Computed values

Formula	Symmetry	System	Functional	Cell volume per atom [Å^3/atom]	lab value
CaSc₂Sn₂	P4mm	at a pressure of 2 GPa	PET-MAD-S 1.6 (machine-learned potential)	33.6	-
Ga₄PAs₃	Pm	-	GFN1-xTB (tight binding)	23.6	-
HfZrO4	Pc	-	PBEsol	11.1	-
Ta₂PdS₆	C2/m	-	PBE+D3(BJ)	18.7	volume = 19.25 Å³/atom (diffraction)
layered perovskite LiLaTiO₄	-	-0.75% isotropic strain within the (001) plane	PBE	12.5	unstrained LiLaTiO4 (P4/nmm): volume = 12.28 Å³/atom (diffraction)
KAg₂PS₄	I4̄2m	-	PBEsol	21.9	volume = 22.56 Å³/atom (diffraction)
LaMgGa	P6̄m2	-	PBE	26.0	LaMgGa (P-62m): volume = 25.56 Å³/atom (diffraction)
Ru	Fm-3m	-	PBEsol	13.4	Ru (P63/mmc): volume = 13.55 Å³/atom (diffraction)